At the PBEsol level, B2 Ru1 (No. 59) (+1.6% equibiaxial strain in (001)) shows a lowest Γ-point phonon frequency excluding acoustic modes (imaginary reported as negative) of 132.9 cm⁻¹.

According to HSE06@PBE, O5 Ta2 (No. 65) (under uniaxial strain of +3% in the [100] direction, other dimensions fixed) has a calculated electronic band gap of 3.84 eV. As measured, unstrained O5 Ta2 (phase not stated) has a band gap of 4.2 eV (300 K).

At the PBE level, Ru2 Ta1 Ti1 (No. 123) (under uniaxial strain of +2% in the [001] direction, other dimensions fixed) shows an electronic density of states near the Fermi level (within about 0.2 eV) of 0.846 states/eV per atom, a mean Fermi speed of 3.165 10⁵ m/s, a strain-induced change in total energy of 4.655 meV/atom and a uniaxial stress σ (positive in tension) of 5.417 GPa.

According to HSE06, ordered Ba0.5Ca0.5TiO3 (No. 99) has a calculated electronic band gap of 3.22 eV.

At the GW (G0W0 from PBE) level, ordered Ga0.25Al0.75N (No. 6) (+2.25% equibiaxial strain in (001)) shows a calculated direct band gap of 4.585 eV. Experimentally, Ga0.25Al0.75N (alloy, wurtzite, P63mc) has a band gap of 5.25 eV (film, 300 K, deep-UV photoluminescence).

At the r²SCAN level, La1 Li1 O6 Ti2 (No. 123) (remark: doubtful) shows an electron effective mass of 0.66 m_e.

At the HSE06 level, TiO2 (Fd-3m) (+1.5% biaxial strain in the (001) plane) shows a calculated direct band gap of 4.950 eV. Measurements on unstrained TiO2 (anatase, I41/amd) find a smallest direct gap of 3.5 eV.

At the MACE-MPA-0 (machine-learned potential) level, As1 B2 N1 (No. 115) (remark: doubtful: it relaxed to a cell whose proportions differ from the given one's by over 8%) shows a lowest Γ-point phonon frequency excluding acoustic modes (imaginary reported as negative) of 313.4 cm⁻¹.

According to PBE, C1 Ge4 Si3 Sn2 (No. 160) has a mean atomic volume of 22.7 Å^3/atom.

According to PBE, Al2 Co1 Ni1 (No. 123) (-2.4% equibiaxial strain in (110)) (remark: doubtful) has a half-trace of the in-plane stress tensor (compression negative) of -1.373 GPa.

According to LAK, Ag5 In1 O6 P1 (No. 149) has an electronic density of states near the Fermi level (within about 0.4 eV) of 0.151 states/eV per atom.

According to MACE-MPA-0 (machine-learned potential), As4 Hf1 Ir3 Rh3 (No. 38) (remark: without LO-TO splitting) has a highest phonon wavenumber at q = 0 (without LO–TO splitting) of 291 cm⁻¹.

At the PBE level, HfZrGe2O8 (I-4) (-1% uniaxial strain along [110]) (remark: doubtful) shows an electron effective mass of 0.81 m_e.

According to r²SCAN, O4 Ti1 V1 (No. 26) (+2% equibiaxial strain in (001)) has an electronic density of states near the Fermi level (within about 0.4 eV) of 0.127 states/eV per atom, a spin polarization around the Fermi energy of 98.18 % and a largest on-site spin moment of 1.074 μ_B.

According to PBEsol, Ta3CN2 (Amm2) (+1% biaxial strain in the (010) plane) has a lattice parameter along the a axis of 2.940 angstrom, a unit-cell parameter b of 9.092 angstrom, a lattice parameter c of 5.223 angstrom, a density of 13.86 g/cm³, an average nearest-neighbor distance of 2.093 angstrom and a shortest N nearest-neighbour distance of 2.036 angstrom.

According to r²SCAN, Ag2 Ba1 Ga1 (No. 166) has an electronic density of states near the Fermi level (within about 0.2 eV) of 0.507 states/eV per atom.

At the PBEsol level, Bi1 O6 Pb2 Ta1 (No. 148) shows an E_f of -1.85 eV/atom.

At the PET-OMat-S (machine-learned potential) level, Ag1 H2 Li1 O2 (No. 6) (at 12 GPa) shows a mean atomic volume of 8.7 Å^3/atom.

According to PBE, Zr2Ni2GeSi3 (Pm) (on the lattice of Ti2Ni2GeSi3) has an average nearest-neighbor distance of 2.399 angstrom and a mean Zr-site bond distance (CN = 12) of 2.834 angstrom.

At the PET-OMAD-S (machine-learned potential) level, ordered Hf0.5Zr0.25Ti0.25O2 (No. 21) shows a mean atomic volume of 13.3 Å^3/atom.

According to LDA, Pd3Ni4 (R3m) (no spin) (remark: doubtful: it includes the strain energy of another functional's geometry) has a ΔE relative to the ferromagnetic (FM) start of 51.40 meV per Ni atom.

According to PBEsol, ordered Mg0.5Zn0.5O (No. 166) (+2.4% uniaxial strain parallel to [0001]) has a hole eff. mass (directional harmonic avg.) of 1.060 m_e.

At the PBEsol level, ordered Hf0.25Zr0.75O2 (No. 115) shows a mean atomic volume of 11.0 Å^3/atom.

At the MACE-MPA-0 (machine-learned potential) level, Fe3Zn4 (C2/m) (remark: doubtful: it relaxed to a cell whose proportions differ from the given one's by over 8%) shows an E_f of 0.06 eV/atom.

According to WC, γ′-Fe4C (spin-unpolarized) has an electronic density of states near the Fermi level (within about 0.4 eV) of 2.015 states/eV per atom.

At the MACE-MPA-0 (machine-learned potential) level, zinc-blende ZnS (No. 216) (+3% [110]/[001] shear strain) (remark: without LO-TO splitting) shows a highest phonon wavenumber at q = 0 (without LO–TO splitting) of 256 cm⁻¹. When unstrained ZnS (F-43m) is measured, the highest zone-centre phonon is 277 cm⁻¹ (Raman scattering at room temperature).

According to MACE-MPA-0 (machine-learned potential), Ba3TaSn2O9 (P4/mmm) has a lowest Γ-point phonon frequency excluding acoustic modes (imaginary reported as negative) of -38.22 cm⁻¹.

According to PBEsol, N2 O3 Zr3 (No. 36) (+2% equibiaxial strain in (100)) has a strain-induced change in total energy of 9.188 meV/atom and a half-trace of the in-plane stress tensor (compression negative) of 5.242 GPa.

At the MACE-MPA-0+D3(BJ) (machine-learned potential) level, Cl1 H2 Na1 O1 (No. 63) shows an E_f of -1.55 eV/atom.

According to r²SCAN, ordered In0.5Al0.5As0.5Sb0.5 (No. 160) (-0.5% uniaxial strain parallel to [0001]) has a strain-induced change in total energy of 0.215 meV/atom and a uniaxial stress σ (positive in tension) of -0.487 GPa.

At the r²SCAN level, I2 P2 Si1 Ti1 (No. 6) (at 0.5 GPa) shows an electronic density of states near the Fermi level (within about 0.2 eV) of 0.243 states/eV per atom.

According to PBEsol, Ga2SbAs (R3m) has a mean atomic volume of 25.6 Å^3/atom.